Calculated properties

InS in I4/mcm / r2SCAN / calculated E_g: 0.48 eV [experimental value: InS (orthorhombic, Pnnm): band gap = 1.9 eV]
SnSi5 in P21/m / r2SCAN+rVV10 / calculated E_g: 0.34 eV
SrSi2 in Pnma / LDA / calculated E_g: 0.46 eV [experimental value: SrSi2 (P4132): band gap = 0.04 eV (infrared optical conductivity)]
NiCoSi4 in P4/mmm, biaxial ε_∥ = -3.6%, (001) plane / PBE / calculated E_g: 0.00 eV
WSSe in R3m / HSE06@PBE / calculated E_g: 1.27 eV [experimental value: WSSe (R3m): optical gap = 1.84 eV (film, 1 layer, photoluminescence band centre)]
corundum-type In2O3 in R-3c, biaxial ε_∥ = +1%, (11-20) plane / PBEsol / calculated E_g: 1.02 eV [experimental value: unstrained In2O3 (corundum type, R-3c): band gap = 3.0 eV (approximate)]
Pt2CoNiSi8 in R3m / PBE / calculated E_g: 0.00 eV
ordered In0.5Sc0.5N in P3m1, pressurized to 9 GPa / RPBE / calculated E_g: 0.41 eV